Computed values

Crystal; Symmetry; Case; Functional; Remark; Result; experiment
Al1 Sn1 V6; P3; -; HSE06 hybrid DFT; -; density of states within about 0.4 eV of the Fermi level 0.816 states/eV per atom; -
CdZr3O; Cmcm; -; HSE06 hybrid DFT; -; density of states within about 0.2 eV of the Fermi level 0.418 states/eV per atom; -
FeTeCl7; P1; -; r²SCAN+D3(BJ); -; "lattice constant a 6.442 Å; lattice constant b 8.279 Å; lattice constant c 9.807 Å; density 2.836 g/cm³; mean distance to the nearest neighbour 2.246 Å"; a = 6.539, b = 8.388, c = 9.966 Å (X-ray diffraction, on the paper's own axes)
Ge1 Mg3 O7 Zn3; R3m; on the lattice of Mg3CdZn3O7; r2SCAN meta-GGA; -; hole mass (harmonic mean over directions) 2.781 m_e; -
Lu3CP; Cmcm; on the lattice of Sc3CP; PET-OMAD-S (machine-learned potential); -; "shear modulus (Hill average) 50.77 GPa; Young's modulus (Hill average) 135.2 GPa; Poisson's ratio (Hill average) 0.332; longitudinal speed of sound in a polycrystal 4.147 km/s; transverse speed of sound in a polycrystal 2.081 km/s; elastic Debye temperature 275.3 K"; -
ordered GaP0.4As0.2Sb0.4; I-4m2; on the lattice of In5P2AsSb2; r2SCAN meta-GGA; -; bulk modulus 20 GPa; -
C18H10Cl2N2; P21/c; -; SCAN; -; calculated smallest direct gap 2.397 eV; -
Ba3 Fe1 O9 Ta2; P-3m1; -3% biaxial strain in the (0001) plane; r²SCAN+rVV10; doubtful: the run may have ended in a false, metastable or unconverged electronic or spin state; "density of states within about 0.4 eV of the Fermi level 0.160 states/eV per atom; spin polarisation near the Fermi level -99.88 %"; -